crystal & space group & system & functional & remark & result & measured \\
\hline
NbW$_2$MoSi$_8$ & No. 65 & - & HISS & - & average volume per atom 13.4 Å3/atom & - \\
YCu$_3$Ga$_2$ & No. 65 & lattice fixed to that of YCu$_3$Al$_2$ & r2SCAN & - & average nearest-neighbor distance 2.588 Å; average distance from the Ga site to its 8 nearest neighbors 2.569 Å & - \\
SnSi$_5$C$_6$ & No. 25 & - & PBEsol & without LO-TO splitting & highest-frequency Γ mode without LO–TO splitting 880 cm-1 & - \\
GdAlO$_3$ & No. 167 & - & HSE06 & - & largest on-site spin moment 6.940 μ_B & GdAlO3 (Pnma): ordered moment = 6.1 μB (for Gd, below 0.83 of the Néel temperature, neutron diffraction) \\
ScInS$_2$ & No. 166 & - & HSE06 & - & theoretical electronic band gap 0.83 eV & - \\
ZrS$_2$ & No. 11 & - & PBEsol & without LO-TO splitting & highest-frequency Γ mode without LO–TO splitting 346 cm-1 & ZrS2 (1T trigonal (phase I), P-3m1): highest zone-centre phonon = 332.7 cm⁻¹ (powder, Raman scattering) \\
VSiW & No. 107 & - & PBEsol & - & elastic stiffness constant C$_{13}$ 170.0 GPa; elastic stiffness constant C$_{33}$ 439.9 GPa; elastic stiffness constant C$_{44}$ 85.29 GPa; ν (Hill average) 0.316; aggregate compressional wave velocity V$_P$ 5.915 km s⁻¹; aggregate shear-wave velocity V$_S$ 3.069 km s⁻¹ & - \\
HfZrTi$_2$N$_4$ & No. 65 & - & PBEsol & - & incompressibility 281 GPa & - \\
cubic Laves phase TaCr$_2$ & - & -2% [111] uniaxial strain & r2SCAN & - & mean density of states in a window of roughly ±0.2 eV centred on E$_F$ 0.852 states/eV per atom; E$_{strain}$ 4.379 meV/atom; uniaxial tensile stress (negative in compression) -5.101 GPa & - \\
AlLaZnIn$_2$ & No. 107 & - & r2SCAN & - & room-temperature resistivity 20.4 μΩ·cm & - \\
Mg$_2$CdO$_3$ & No. 164 & biaxially strained by +1.6% in the (10$\bar{1}$0) plane & revM11 & - & theoretical minimum direct band gap 9.431 eV & - \\
K$_2$LiSb & No. 216 & - & PBEsol & - & hole effective mass (harmonic mean over directions) 0.368 m₀; elastic stiffness constant C$_{11}$ 30.35 GPa; elastic stiffness constant C$_{12}$ 13.33 GPa; elastic stiffness constant C$_{44}$ -2.91 GPa & - \\